Simulation summary

## MgZnO₂ (No. 8), (010) surface, t_film = 4.9 Å
PBE+D3 results
remark: doubtful: it includes the strain energy of another functional's geometry
surface energy: 1.51 J m⁻²

## NiTeSe (No. 156), neutral H interstitial defect (Hᵢ), 27-atom simulation cell, with respect to the elemental phases
rev-vdW-DF2 results
formation enthalpy: 0.83 eV

## HCu₂PO₅ (No. 58), N-on-O substitution (NO) (site 2 of 4), 1/20 substitution
DFT (PBE) results
lattice parameter along the a axis: 8.158 angstrom
b lattice parameter: 8.596 angstrom
lattice constant c: 5.976 angstrom
average distance from the dopant site to its nearest neighbor: 1.672 angstrom
relative change in volume per atom: 0.370 %

## GaSe, 2D sheet
SCAN results
CBM depth below vacuum: 3.89 eV

## NiCu (C2/m), (001) surface, 8.4 Å film
DFT-LDA results
workfunction: 5.01 eV

## CdHgTe₂, (112̄0)-oriented slab, parent-cubic {110} orientation, thickness of about 9 Å, with replacement of the outermost tellurium by selenium
LAK results
ionization potential: 5.53 eV

## Ga3AlAs3Sb (Pmm2)
DFT (PBEsol) results
remark: doubtful
direction-averaged hole mass m_h (harmonic mean): 0.080 m_e

## TiSiGe (P2/c), (001) surface, 12.0 Å film
DFT (PBE) results
workfunction: 4.60 eV

## SnS₂ (No. 227), (001) surface, t_film = 10.6 Å
DFT (PBE) results
calculated bandgap energy: 0.86 eV
lab value: bulk SnS2 (P-3m1): band gap = 2.14 eV (300 K, optical absorption)

## GaAlNAs (No. 160), neutral N monovacancy (VN), 28-atom simulation cell, with respect to the elemental phases
PBE+D3 results
remark: doubtful: it includes the strain energy of another functional's geometry
formation enthalpy: 0.51 eV

## NaNO2 (Imm2), (010) surface, 8.1 Å film
r2SCAN meta-GGA results
⟨d_NN⟩: 1.537 angstrom
film thickness measured between the outermost atomic centers: 7.468 angstrom
shortest nearest-neighbor distance: 1.243 angstrom

## Si₃GeO₈ (No. 5)
MACE-MPA-0+D3(BJ) (machine-learned potential) results
ΔE_f: -2.69 eV per atom

## SrTe, (001)-oriented slab, ~13 Å thick, outermost Sr replaced by Ca
LAK results
calculated bandgap energy: 2.39 eV

## HfTiSi2 (Pmc21), (010) surface, 10.2 Å film
r2SCAN meta-GGA results
remark: doubtful: it includes the strain energy of another functional's geometry
surface energy: 2.48 J m⁻²

## delta-WN
DFT (PBE) results
ΔE_f: -0.08 eV per atom
lab value: formation enthalpy = -24.5 kJ/mol, or -0.127 eV/atom (δ, WC-type, 298 K)

## YSc₄N₅ (No. 166), C-on-N substitution (CN) (site 2 of 3), 1/15 substitution
DFT (PBE) results
substitutional energy: 3.73 eV

## Lu2YN3 (Immm), (010) surface, 7.2 Å film
HSE06 hybrid DFT results
CBM depth below vacuum: 2.43 eV

## HAl5O8 (P63mc), Zn substituting for Al (site 2 of 3), 1 in 10
r2SCAN meta-GGA results
lattice parameter along the a axis: 5.604 angstrom
lattice constant c: 8.883 angstrom
mean distance between the dopant and its 6 nearest neighbours: 2.050 angstrom
relative change in volume per atom: 2.362 %

## Si₂CGe (No. 26), (110) surface, t_film = 12.0 Å
DFT (PBE) results
ionization potential: 4.93 eV

## NiZnAs2Te2 (Pmn21), (100) surface, 6.5 Å film
DFT (PBEsol) results
⟨d_NN⟩: 2.416 angstrom
film thickness measured between the outermost atomic centers: 4.696 angstrom
shortest nearest-neighbor distance: 2.282 angstrom

## Ti₂CO (No. 166), (112̄0) surface, t_film = 4.5 Å
RPBE results
remark: doubtful: it includes the strain energy of another functional's geometry
surface energy: 2.60 J m⁻²

## M'-type YTaO₄, N-on-O substitution (NO) (4-fold site), with 12.5% nitrogen
DFT (PBE) results
net spin magnetic moment per cell: 1 Bohr magnetons
max. atomic spin moment m_s: 0.491 Bohr magnetons

## CuPt-ordered InGaP2 (R3m), (11-20) surface, 8.0 Å film
HSE06@PBE results
ionization potential: 5.70 eV

## LiIO₃ (No. 173), Si-on-I substitution (SiI), 1/6 substitution
DFT (PBE) results
calculated largest energy gap near the Fermi level: 3.366 eV
calculated HOMO-LUMO energy gap ΔE_HL: 0.000 eV
lab value: undoped LiIO3 (P63): band gap = 4.37 eV (room-temperature experimental gap)

## HCdOCl (No. 186), (112̄0) surface, t_film = 5.5 Å
HSE06@PBE results
CBM depth below vacuum: 4.07 eV

## BaSbCl (No. 9), (010) surface, t_film = 5.3 Å
vdW-DF-C09 results
remark: doubtful: the cells may differ in a second way, such as a distortion that only some of them made, so their differences needn't come from the stated change
surface energy: 0.06 J m⁻²

## VMoN₂ (No. 164)
DFT (PBE) results
remark: doubtful: it includes the strain energy of another functional's geometry
ΔE_f: -0.77 eV per atom

## HfPt3S3Se5 (Pm)
PBE+D3(BJ) results
cell volume per atom: 20.5 Å³ per atom

## In₄GaP₂As₃ (No. 160)
DFT (PBEsol) results
remark: doubtful
isotropic shear modulus μ (Hill approximation): 26.15 GPa
Hill-averaged Young's modulus: 68.62 GPa
elastic stiffness c11: 96.89 GPa
elastic stiffness c12: 48.43 GPa
elastic stiffness c13: 35.19 GPa
elastic stiffness c33: 116.0 GPa

## Zn₃S₂Se (No. 4), P-on-S substitution (PS) (site 1 of 2), 1/8 substitution
RPBE results
calculated largest energy gap near the Fermi level: 1.699 eV
calculated HOMO-LUMO energy gap ΔE_HL: 0.000 eV

## Na (No. 223), (001) surface, t_film = 7.5 Å
DFT (PBE) results
near-Fermi-level density of states (DOS, window half-width ≈ 0.2 eV): 0.431 states/eV per atom

## HfZrTi₂Si₄ (No. 6)
DFT (PBE) results
ΔE_f: -0.80 eV per atom